{"formula": "ScInN2", "sg": "R-3m", "case": "O substituting for N, under +1.2% of biaxial strain in the (0001) plane ({111} on the underlying cubic axes), 1 in 14", "xc": "GGA-PBEsol", "lattice constant a [angstrom]": 3.291, "c-axis length [angstrom]": 15.54, "average bond length at the dopant site (6 nearest neighbors) [angstrom]": 2.357, "volume change per atom [%]": 0.538}
{"formula": "(110) 3C-GaP surface", "case": "9.7 Å thin film", "xc": "PBE0@PBE", "theoretical band-gap energy [eV]": 2.33, "measured": "bulk GaP (F-43m): band gap 2.26 eV (300 K)"}
{"formula": "hcp Cu", "case": "point defect V_{Cu}^{0}, 36-atom supercell, referenced to the pure elements", "xc": "EAM (force field)", "formation enthalpy [eV]": 1.27, "measured": "Cu (fcc, Fm-3m): vacancy formation energy 1.17 eV (differential dilatometry)"}
{"formula": "(001) monoclinic ZrO2 surface", "sg": "P2_1/c, #14", "case": "10.4 Å thin film", "xc": "DFT-LDA", "ionisation energy [eV]": 7.36}
{"formula": "(10-10) rhombohedral InGaS3 surface", "sg": "R32, #155", "case": "3.7 Å thin film", "xc": "vdW-DF-cx", "theoretical band-gap energy [eV]": 1.88, "measured": "bulk InGaS3 (P61): band gap 2.73 eV (imaging spectroscopic ellipsometry)"}
{"formula": "(11-20) rhombohedral AlVC2 surface", "sg": "R3m, #160", "case": "6.5 Å thin film", "xc": "GGA-PBEsol", "theoretical direct band gap [eV]": 0.750}
{"formula": "cubic SrFeO3", "case": "point defect La_{Sr}, doped with 25% lanthanum", "xc": "DFT-LDA", "density of states within about 0.4 eV of the Fermi energy [states/eV per atom]": 0.290, "spin polarisation of the electronic states near the Fermi level [%]": -42.04, "M_tot per cell [μB]": 13.31, "largest on-site spin moment [μB]": 2.601}
{"formula": "(100) tetragonal CaBe2Ge2 surface", "sg": "P4/nmm, #129", "case": "6.1 Å thin film", "xc": "GGA-PBE", "remark": "doubtful: the k-mesh, or the interpolation on it, may be too coarse", "density of states within about 0.2 eV of the Fermi energy [states/eV per atom]": 0.467}
{"formula": "rhombohedral Ni2HfTiO6", "sg": "R3, #146", "xc": "PBEsol+U", "remark": "doubtful: it includes the strain energy of another functional's geometry", "ΔE_mix vs. R-3 NiTiO3 and R-3 NiHfO3 [meV atom⁻¹]": 0.585}
{"formula": "Ti3MoN2", "sg": "Imm2", "case": "(010) surface, 4.2 Å film", "xc": "GGA-PBE", "⟨d_NN⟩ [angstrom]": 2.017, "separation of the film's two opposite outermost atomic planes [angstrom]": 2.538, "minimum nearest-neighbour distance [angstrom]": 1.982}
{"formula": "HfZrO4", "sg": "P21", "case": "(001) surface, 5.3 Å film", "xc": "GGA-PBEsol", "remark": "doubtful: it includes the strain energy of another functional's geometry", "surface energy γ [J m⁻²]": 2.62}
{"formula": "K2SiF6", "case": "(110) film, about 12 Å thick, with Br for the outermost F", "xc": "GGA-PBE", "⟨d_NN⟩ [angstrom]": 2.048, "out-of-plane distance between the outermost atoms [angstrom]": 12.52, "nearest-neighbor distance between a substituted site and the rest of the film [angstrom]": 2.330}
{"formula": "trigonal Li5CuCl6", "sg": "P3m1, #156", "xc": "GGA-PBE", "theoretical max. energy gap near E_F [eV]": 1.783, "theoretical occupied-unoccupied gap [eV]": 1.783}
{"formula": "B2 AlPd", "sg": "Pm-3m", "case": "(110) surface, 8.6 Å film", "xc": "GGA-PBE", "remark": "doubtful: it includes the strain energy of another functional's geometry", "surface energy γ [J m⁻²]": 1.12}
{"formula": "(110) tetragonal RuCoPtNi surface", "sg": "P4mm, #99", "case": "7.4 Å thin film", "xc": "GGA-PBEsol", "surface energy γ [J m⁻²]": 2.79}
{"formula": "trigonal SrZn2PSb", "sg": "P3m1, #156", "xc": "GGA-PBEsol", "density of states within about 0.4 eV of the Fermi energy [states/eV per atom]": 0.080}